Formula  Space group  Method  Result  expt.
CeSI  No. 61  r²SCAN+rVV10  cerium 5d occupation number per atom 1.7; cerium 4f occupation number per atom 1.2; barycentre of the filled part of the Ce 4f band referenced to the valence band edge E_v -0.31 eV; sulfur 3p occupation number per atom 4.6; barycentre of the filled part of the S 3p band referenced to the valence band edge E_v -2.91 eV; iodine 5p occupation number per atom 5.3  -
Sc3HfTi2N6  No. 12  r²SCAN  visible transmittance T_vis at a film thickness of 10 nm 76 %; hyperbolic bandwidth 0.00 eV; mean interband ε″ (800–2500 nm) 5.8  -
H4N2SO2  No. 43  r²SCAN+rVV10 shifted to the HSE06 gap  photon energy hν at the 1 per micron onset of direct absorption 7.98 eV; calculated energy difference ΔE (absorption onset minus band gap) 0.70 eV; photon energy hν at the 10 per micron onset of direct absorption 8.94 eV; direct optical absorption coefficient α at λ = 589 nm 0.00 per μm; ideal solar cell efficiency η (thickness L = 0.5 μm, direct absorption) 0.0 %  -
BiRhS2  No. 166  r²SCAN  DOS at E_F with SOC 0.16 per eV per atom  -
ScHf3Pt12  No. 123  r²SCAN  electronic DOS at the Fermi energy 0.27 per eV per atom  -
TiS2  No. 186  r²SCAN+rVV10  G 24.9 GPa; Young modulus 62.0 GPa; Poisson's ratio (μ) 0.25; ρ_calc 3.15 g/cm3; inverse volume compressibility 31.3 GPa; universal anisotropy index (5G_V/G_R + K_V/K_R − 6) 7.3  TiS2 (C6, P-3m1): density = 3.27 g/cm³; TiS2 (P-3m1): bulk modulus = 45.9 GPa (by x-ray diffraction under pressure)
Ce3Tl  No. 221  r²SCAN  average Bader charge of Ce 0.59 e; average Bader charge of Tl -1.76 e  -
AgBi2Se3Cl  P21/m  r²SCAN  r2SCAN band gap without spin-orbit coupling 0.75 eV  -